TiSn2S4Se2 (space group P3m1), Al substituting for Sn (next to 3 S and 3 Se), 25% Al by r²SCAN+D3(BJ) → lattice constant a 3.582 Å, lattice constant c 17.82 Å, mean distance from the doped site to its 6 nearest neighbours 2.515 Å, change in volume per atom -3.335 %
rhombohedral ordered AlP₀.₄As₀.₆ (space group #160), substitutional Zn on the Al site (site 3 of 5), on 1 of 15 sublattice sites by PBEsol+D3(BJ) (remark: doubtful: it includes the strain energy of another functional's geometry) → substitution energy 1.27 eV
orthorhombic indium monoselenide (space group #58) by r2SCAN meta-GGA (remark: doubtful: it includes the strain energy of another functional's geometry) → formation energy -0.63 eV per atom; vs experimental value: InSe (R3m): formation enthalpy = -0.611 eV per atom (at 298 K)
Ruddlesden-Popper Ba2PbO4 (space group I4/mmm), (001) surface, 13.3 Å film by SevenNet-0 (machine-learned potential) → surface energy 0.51 J/m²
hexagonal Ti₃MnO₈ (space group #186), substitutional vanadium on the Ti site, on 1 of 6 sublattice sites by B3LYP → calculated gap between filled and empty levels 2.176 eV, net spin moment of the cell 7 μB, largest spin moment on one atom 2.995 μB
tetragonal Co₂NiAl (space group #139), (1 0 0) surface, 5.3 Å thick film by DFT (PBE) → mean distance to the nearest neighbour 2.470 Å, distance between the film's outermost nuclei 3.643 Å, shortest distance between two atoms 2.449 Å
RuIr6 (space group C2/m), neutral Ir vacancy (next to 10 Ir and 2 Ru), 28-atom cell, Ru-rich by SevenNet-l3i5 (machine-learned potential) → formation energy 1.28 eV
hexagonal ordered W₀.₅Mo₀.₅SeTe (space group #187), neutral Se-on-W antisite defect, supercell size: 24 atoms by DFT-LDA (remark: doubtful) → net spin moment of the cell 0.225 μB, largest spin moment on one atom 0.080 μB
trigonal AlGa₅N₆ (space group #157) by DFT (PBE) → electron effective mass 0.19 electron masses
orthorhombic CoAgCu₃ (space group #44), (0 1 0) surface, 3.6 Å thick film by revPBE (remark: doubtful: it includes the strain energy of another functional's geometry) → surface energy 1.43 J/m²
La4BiSb (space group I4mm), (100) surface, 7.0 Å film by DFT (PBE) → work function 2.81 eV
triclinic TiGeSi₂N₄O₂ (space group #1) by DFT (PBE) → volume 13.8 Å³ per atom
orthorhombic MgCd₂SSe₂ (space group #44), (001) biaxial strain ε∥ = -1.2%, ordered-cell indexing by DFT (PBE) → lattice constant a 4.209 Å, lattice constant b 12.64 Å, lattice constant c 6.128 Å
trigonal ordered Mg₀.₂₅Zn₀.₇₅S₀.₇₅Te₀.₂₅ (space group #156), substitutional Sb on the Te site, on 1 of 4 sublattice sites by PBE0 (remark: doubtful) → calculated widest gap near the Fermi level 0.551 eV, net spin moment of the cell 0.000 μB, largest spin moment on one atom 0.000 μB
VSn2PtS8 (space group P2) by vdW-DF2 (remark: doubtful: it includes the strain energy of another functional's geometry) → formation energy -0.46 eV per atom
monoclinic ordered Ga₀.₈₇₅Al₀.₁₂₅As (space group #8) by DFT (PBE) → calculated widest gap near the Fermi level 0.313 eV, calculated gap between filled and empty levels 0.313 eV
hexagonal ordered InTe₀.₅Se₀.₅ (space group #186) by DFT-LDA → shear modulus (Hill average) 13.37 GPa, Young's modulus (Hill average) 34.40 GPa, elastic constant C11 61.62 GPa, elastic constant C12 19.53 GPa, elastic constant C13 13.40 GPa, elastic constant C33 35.66 GPa
PbC2O4 (space group P-1), sheet, 1 layer by HSE06@PBE → electron affinity 2.36 eV
trigonal AuCu₂Bi₃ (space group #164), substitutional Li on the Cu site (next to 2 Au and 6 Bi), Li doping level: 8.33% by DFT (PBEsol) → density of states within about 0.4 eV of the Fermi level 0.407 states/eV per atom
trigonal B₄N₃P (space group #156), (112̄0) surface, 4.0 Å thick film by DFT-LDA (remark: doubtful: it includes the strain energy of another functional's geometry) → surface energy 1.43 J/m²
rhombohedral Al₄C₂Si (space group #166), (112̄0) surface, 8.9 Å thick film by DFT (PBE) → mean distance to the nearest neighbour 2.049 Å, distance between the film's outermost nuclei 8.073 Å, shortest distance between two atoms 1.921 Å
IrO2 (space group Pa-3), (110) surface, 8.6 Å film by DFT-LDA (remark: doubtful: it includes the strain energy of another functional's geometry) → surface energy 2.56 J/m²
rhombohedral GeSb₂Se₂Te₂ (space group #160), nanosheet, 1-layer by optB86b-vdW → formation energy -0.12 eV per atom
KNa3Ba2Sn2O8 (space group P1) by LAK (remark: doubtful: it includes the strain energy of another functional's geometry) → formation energy -2.02 eV per atom
orthorhombic TiNb₂CN₂ (space group #44) by DFT (PBEsol) → volume 10.3 Å³ per atom
monoclinic ordered GaSe₀.₅S₀.₅ (space group #12) by PBE+D4 (remark: doubtful: it includes the strain energy of another functional's geometry) → formation energy -0.62 eV per atom
alpha-manganese(II) telluride, (101̄0) surface, 14.6 Å thick film by DFT (PBE) (remark: not the ground state) → density of states within about 0.2 eV of the Fermi level 0.619 states/eV per atom, spin polarisation near the Fermi level 9.20 %, largest spin moment on one atom 3.881 μB
monoclinic ordered In₃Te₃.₅Se₀.₅ (space group #6), middle dopant pair by rVV10 → density of states within about 0.4 eV of the Fermi level 0.312 states/eV per atom, interaction energy of the pair (negative for attraction) 0.021 eV
hexagonal ScAuGe (space group #186), neutral Au-on-Sc antisite defect, supercell size: 36 atoms by r2SCAN meta-GGA → density of states within about 0.4 eV of the Fermi level 0.210 states/eV per atom
delafossite PdCoO₂ (space group #166), (112̄0) surface, 7.2 Å thick film by DFT (PBE) → surface energy 1.41 J/m²
monoclinic SnSi₃CGe₃ (space group #6) by WC → formation energy 0.33 eV per atom
trigonal ordered Sn₀.₅Si₄.₅C (space group #143) by DFT-LDA (remark: doubtful: it includes the strain energy of another functional's geometry) → energy of mixing from SnSi3 and CSi3 in the P3 structure -27.97 meV/atom